{"formula": "rock-salt EuTe", "sg": "Fm-3m", "experiment": "volume = 35.68 Å³/atom (diffraction)", "xc": "r2SCAN meta-GGA", "average volume per atom [Å³/atom]": 35}
{"formula": "double perovskite barium nickel tungstate", "experiment": "volume = 13.11 Å³/atom (diffraction)", "xc": "BLYP", "average volume per atom [Å³/atom]": 14}
{"formula": "gray selenium", "experiment": "volume = 27.26 Å³/atom (diffraction)", "xc": "r2SCAN+rVV10", "average volume per atom [Å³/atom]": 27}
{"formula": "NdScO3", "sg": "Pnma", "experiment": "volume = 12.91 Å³/atom (diffraction)", "xc": "revPBE", "average volume per atom [Å³/atom]": 13}
{"formula": "Na2O", "sg": "Fm-3m", "experiment": "volume = 14.25 Å³/atom (diffraction)", "xc": "optB86b-vdW", "average volume per atom [Å³/atom]": 14}
{"formula": "cubic perovskite cesium calcium chloride", "xc": "GGA-PBE", "average volume per atom [Å³/atom]": 33}
{"formula": "B19 TiPd", "sg": "#51", "experiment": "TiPd (Pm-3m): volume = 16.08 Å³/atom (diffraction)", "xc": "LAK", "average volume per atom [Å³/atom]": 16}
{"formula": "monoclinic cupric fluoride", "sg": "#14", "experiment": "volume = 11.57 Å³/atom (diffraction)", "xc": "DFT-LDA", "average volume per atom [Å³/atom]": 11}
{"formula": "rock-salt sodium hydride", "experiment": "volume = 14.53 Å³/atom (diffraction)", "xc": "vdW-DF2", "average volume per atom [Å³/atom]": 14}
{"formula": "orthorhombic silicon disulfide", "experiment": "volume = 24.96 Å³/atom (diffraction)", "xc": "r2SCAN meta-GGA", "average volume per atom [Å³/atom]": 27}
{"formula": "Rh2FeSn", "sg": "I4/mmm", "xc": "vdW-DF-cx", "average volume per atom [Å³/atom]": 15}
{"formula": "La5Si3", "sg": "I4/mcm", "experiment": "volume = 28.05 Å³/atom (diffraction)", "xc": "MS2", "average volume per atom [Å³/atom]": 27}
{"formula": "CeRhAs", "sg": "Pnma", "experiment": "volume = 19.92 Å³/atom (diffraction)", "xc": "rVV10", "average volume per atom [Å³/atom]": 21}
{"formula": "KSb5S8", "sg": "#7", "xc": "r2SCAN meta-GGA", "average volume per atom [Å³/atom]": 27}
{"formula": "chalcopyrite-type zinc tin antimonide", "xc": "DFT-LDA", "average volume per atom [Å³/atom]": 30}
{"formula": "alpha-iron", "experiment": "volume = 11.78 Å³/atom (diffraction)", "xc": "rev-vdW-DF2", "average volume per atom [Å³/atom]": 11}